formula	space group	case	method	remark	result	experiment
GaBiTeSe	Cm	-	DFT-LDA	-	cell volume per atom 26.9 Å³ per atom	-
In4NP2As	Cm	-	GFN1-xTB (tight binding)	without LO-TO splitting	ω_max(Γ) 403 1/cm	-
C2SiGe3	Cm	-	HSE12s	-	DOS near EF (about ±0.2 eV) 0.127 states/eV per atom	-
VTa	Cmmm	lattice fixed to that of VMo	WC	-	theoretical band gap 0.00 eV	-
Sr2YScAg4Zn2	C222	-	DFT-LDA	-	cell volume per atom 22.3 Å³ per atom	-
RuNiMgGa	F-43m	-	r2SCAN meta-GGA	-	crystallographic density Dx 7.965 g/cm3; average nearest-neighbor distance ⟨dNN⟩ 2.581 Å; lattice constant a 5.959 Å; average nearest-neighbor distance at the 8-coordinate Mg site 2.581 Å	-
RuRhAu2	F222	-	PBEsol+SOC	-	DOS near EF (about ±0.4 eV) 1.328 states/eV per atom; enthalpy of mixing ΔH_mix from the I41/amd end members RhAu and RuAu 22.76 meV per atom	-
K5CuSb2	R-3m	-	PET-OMat-S+D3(BJ) (machine-learned potential)	-	ΔEf -0.36 eV/atom	-
In2NiCu	P4/mmm	-	DFT-LDA	-	DOS near EF (about ±0.2 eV) 0.259 states/eV per atom; ⟨vF⟩ 9.823 10⁵ m/s	-
GaAl5PAs5	P3m1	under biaxial strain of +2.4% in the (0001) plane	GW (G0W0@r2SCAN)	-	theoretical minimum direct band gap 1.994 eV	-
Mn2InB2	Cmmm	-	DFT (PBEsol)	-	cell volume per atom 10.2 Å³ per atom	-
Ta2WB6	R-3m	-	DFT (PBEsol)	-	DOS near EF (about ±0.4 eV) 0.369 states/eV per atom; shear modulus (VRH average) 185.0 GPa; Hill-averaged Young's modulus 465.4 GPa; largest normal-mode wavenumber at the simulation cell's Brillouin-zone center 839.8 1/cm; Poisson's ratio (Voigt–Reuss–Hill average) 0.258; aggregate compressional wave velocity VP 6.699 km s⁻¹	-
Zn2Cd2SeTe3	C2	lattice fixed to that of Zn2Cd2STe3	r2SCAN meta-GGA	without LO-TO splitting	ω_max(Γ) 211 1/cm	-
Mg3Zn2HgS6	P3m1	-	B3PW91	-	theoretical minimum direct band gap 2.583 eV	-
Ti2MoS5Se	P3m1	-	r2SCAN+rVV10	-	cell volume per atom 19.1 Å³ per atom	-
LaCoGa5	P4/mmm	-	PET-OMat-S (machine-learned potential)	without LO-TO splitting	ω_max(Γ) 218 1/cm	-
LaCuSeTe	R-3m	-	r2SCAN meta-GGA	without LO-TO splitting	ω_max(Γ) 184 1/cm	-
CsKRb2Br4F4	Amm2	-	DFT-LDA	-	average electron effective mass 1.00 m₀	-
ZrRuFeSn	F-43m	uniaxially strained by +2.4% along [110]	HSEsol	-	cell volume per atom 15.6 Å³ per atom	-
CuNbO3	C2/m	under biaxial strain of +0.8% in the (001) plane	r2SCAN meta-GGA	-	theoretical minimum direct band gap 1.231 eV	unstrained CuNbO3 (C2/m): smallest direct gap 2.09 eV (powder, diffuse reflectance)
RbBiOTe	R3m	-	r2SCAN+rVV10	-	ΔEf -0.92 eV/atom	-
KYS2	P63/mmc	-	r2SCAN meta-GGA	-	crystallographic density Dx 3.079 g/cm3; average nearest-neighbor distance ⟨dNN⟩ 2.872 Å; lattice constant a 4.033 Å; lattice parameter c 14.71 Å; average nearest-neighbor distance at the 6-coordinate K site 3.197 Å	-
HfSe	P63/mmc	-	DFT (PBEsol)	doubtful	DOS near EF (about ±0.2 eV) 0.325 states/eV per atom; ⟨vF⟩ 4.346 10⁵ m/s	-
Ni8N	Fm-3m	-	HSE06 hybrid DFT	-	theoretical band gap 0.00 eV	-
AgNi2Cu3	P6/mmm	-	HSE06 hybrid DFT	without LO-TO splitting	ω_max(Γ) 343 1/cm	-
KLiTa2O6	Fm-3m	-	BLYP	-	shear modulus (VRH average) 110.4 GPa; Hill-averaged Young's modulus 275.6 GPa; largest normal-mode wavenumber at the simulation cell's Brillouin-zone center 902.8 1/cm; Poisson's ratio (Voigt–Reuss–Hill average) 0.248; aggregate compressional wave velocity VP 7.159 km s⁻¹; polycrystalline transverse sound velocity 4.143 km s⁻¹	-
KLiS	P-6m2	-	PET-MAD-S 1.6+D3(BJ) (machine-learned potential)	without LO-TO splitting	ω_max(Γ) 411 1/cm	-
Mg2STe	R3m	-	r2SCAN meta-GGA	without LO-TO splitting	ω_max(Γ) 349 1/cm	-
In5NP4	I-4	-	HSE06 hybrid DFT	-	theoretical minimum direct band gap 0.932 eV	-
Ca3AgMg2	P4/mmm	-	GAM	-	ΔEf -0.08 eV/atom	-
B2NP	P3m1	under biaxial strain of +3% in the (11-20) plane	DFT (PBEsol)	-	cell volume per atom 9.1 Å³ per atom	-
Ta2VSi2	P4/mbm	-	DFT (PBEsol)	-	ΔEf -0.59 eV/atom	-